Experimentally, K3SbS4 (Cmc21) has a highest zone-centre phonon of 390 cm⁻¹ (powder, Raman). We ran HSE06+D3 on orthorhombic K$_{3}$SbS$_{4}$ (remark: without LO-TO splitting) and found that its highest Γ-point phonon frequency is 394 cm⁻¹.

Experimentally, CdSiAs2 (I-42d) has a = 5.884, c = 10.882 Å (chalcopyrite, 298 K). When chalcopyrite CdSiAs2 (I-42d) is calculated with r²SCANh, the a-axis length is 5.905 Å and the unit-cell parameter c is 10.912 Å.

In experiments on Na2CdGe2S6 (Cc), the volume is 23.99 Å³/atom (296 K, diffraction). When Na2CdGe2S6 (Cc) is calculated with BEEF-vdW, the mean atomic volume is 25 Å³ per atom.

Experiment gives BaS (Fm-3m) an electronic permittivity of 4.64 (rock-salt). When rock-salt BaS (Fm-3m) (on the r2SCAN+rVV10 structure) is calculated with r2SCAN meta-GGA, the electronic contribution to the dielectric constant is 4.41.

We ran OFR2 on Tl$_{4}$CdI$_{6}$ (P4/mnc, #128) and found that its ΔH$_{f}$ is -0.7 eV atom⁻¹.

In the lab, SrGeO3 (C2/c) shows a volume of 15.91 Å³/atom (293 K, diffraction). We ran vdW-DF2 on SrGeO$_{3}$ (Pm$\bar{3}$m, #221) and found that its mean atomic volume is 12 Å³ per atom.

Measurements on SnNb2O6 (C2/c) find a volume of 12.87 Å³/atom (diffraction). We ran r²SCAN+D3 on SnNb$_{2}$O$_{6}$ (C2/c, #15) and found that its mean atomic volume is 13 Å³ per atom.

In the lab, SrO (Fm-3m) shows a band gap of 5.7 eV. When rock-salt SrO (Fm-3m) (on the r2SCAN structure) is calculated with LAK, the calculated band-gap energy is 3.9 eV.

In experiments on ZnGeN2 (Pna21), the band gap is 3.4 eV (direct). We ran HSE06 hybrid DFT on orthorhombic ZnGeN2 (Pna21) (on the r2SCAN structure) and found that its calculated minimum direct band gap is 3.25 eV.

When tetragonal spinel LiZnNbO$_{4}$ (P4$_{3}$22, #95) is calculated with r²SCANh, the calculated minimum direct band gap is 4.52 eV.

Experiment gives Ti3AlC2 (P63/mmc) a bulk modulus of 165 GPa (295 K). When Ti3AlC2 (P63/mmc) is calculated with r²SCAN+D4, the bulk elastic modulus is 171 GPa.

In the lab, ScRh3 (Pm-3m) shows a formation enthalpy of -206.8 kJ/mol (powder, direct synthesis calorimetry). When L12 ScRh$_{3}$ is calculated with PBE0, the ΔH$_{f}$ is -0.8 eV atom⁻¹.

Experimentally, Ti2GeC (P63/mmc) has a Debye temperature of 728 K (211 MAX phase, from elastic constants). We ran HSEsol on Ti$_{2}$GeC MAX phase (P6$_{3}$/mmc, #194) and found that its Θ$_{D}$ is 655 K.

We ran MS2 on Li$_{2}$Pt$_{3}$B (P4$_{3}$32, #212) and found that its ΔH$_{f}$ is -0.5 eV atom⁻¹.

We ran PET-OMat (a learned potential that was trained on PBE), at its own relaxed structure and not DFT's on inverse Heusler Fe$_{2}$CoSi (F$\bar{4}$3m, #216) and found that its mean atomic volume is 11 Å³ per atom.

When AlB2-type MgB$_{2}$ (P6/mmm, #191) is calculated with SCAN (remark: without LO-TO splitting), the highest Γ-point phonon frequency is 702 cm⁻¹.

When Ru2 Si2 U1 (I4/mmm) is calculated with SCAN, the total magnetic moment per atom is 0.5 Bohr magnetons per atom.

In experiments on TmPO4 (I41/amd), a = 6.848, c = 5.994 Å (zircon). We ran revPBE on TmPO$_{4}$ (I4$_{1}$/amd, #141) and found that its a-axis length is 6.954 Å and its unit-cell parameter c is 6.014 Å.

When SbSBr (Pnma, #62) is calculated with DFT (PBEsol), the ΔH$_{f}$ is -0.5 eV atom⁻¹.

We ran SCAN, Reuss's bound, as under hydrostatic pressure on 1T-TiSe$_{2}$ and found that its bulk elastic modulus is 22 GPa.

In the lab, SrF2 (Fm-3m) shows a zone-centre LO phonon of 366 cm⁻¹ (fluorite). When cubic SrF$_{2}$ is calculated with r²SCAN+rVV10, the maximum phonon frequency at Γ with the non-analytical term correction is 394 cm⁻¹ and the Γ-point LO phonon wavenumber is 394 cm⁻¹.

Measurements on LaCuO2 (R-3m) find a volume of 18.10 Å³/atom (diffraction). We ran MS2 on 3R-LaCuO$_{2}$ and found that its mean atomic volume is 18 Å³ per atom.

In experiments on CoSi (P213), a = 4.447 Å (FeSi type (B20), X-ray diffraction). We ran r2SCAN meta-GGA on B20 CoSi and found that its a-axis length is 4.379 Å.

Measurements on NiCl2 (R-3m) find a formation enthalpy of -305.3 kJ/mol (298 K). We ran PET-OMATPES (a learned potential that was trained on r²SCAN), at its own relaxed structure and not DFT's on CdCl2-type NiCl2 (R-3m) and found that its ΔH$_{f}$ is -1.1 eV atom⁻¹.

Experiment gives CdGeAs2 (I-42d) a = 5.943 Å. When chalcopyrite CdGeAs$_{2}$ is calculated with r²SCAN+D4, the a-axis length is 5.959 Å and the unit-cell parameter c is 11.252 Å.

When alpha-B$_{6}$O is calculated with PBE+D3, the ΔH$_{f}$ is -0.7 eV atom⁻¹.

Measurements on La3Se4 (I-43d) find a = 9.048 Å (diffraction). When Th3P4-type La$_{3}$Se$_{4}$ is calculated with r²SCAN+rVV10, the a-axis length is 9.057 Å.

Experimentally, SrPbO3 (Pnma) has a = 5.954 Å (powder, diffraction, on the paper's own axes). When orthorhombic SrPbO$_{3}$ is calculated with PBE0, the a-axis length is 5.975 Å, the b-axis length is 8.322 Å and the unit-cell parameter c is 5.850 Å.

Measurements on BaSnO3 (Pm-3m) find a band gap of 2.99 eV (cubic perovskite, single crystal, 300 K, optical absorption). We ran HSE06 hybrid DFT on cubic BaSnO3 (Pm-3m) and found that its calculated band-gap energy is 2.6 eV.

In the lab, PtAs2 (Pa-3) shows a bulk modulus of 224 GPa (cubic pyrite, powder, synchrotron X-ray diffraction in diamond anvil cell). We ran LAK on PtAs2 (Pa-3) and found that its bulk elastic modulus is 128 GPa.

We ran HSE06 hybrid DFT on spinel ZnCr$_{2}$S$_{4}$ (Fd$\bar{3}$m, #227) (remark: the highest polar mode's) and found that its TO phonon frequency at Γ is 382 cm⁻¹.

Experimentally, YF3 (Pnma) has a cohesive energy of 6.14 eV per atom (heats of formation). We ran r²SCAN+rVV10 on orthorhombic YF$_{3}$ and found that its binding energy per atom relative to free atoms is 6.29 eV atom⁻¹.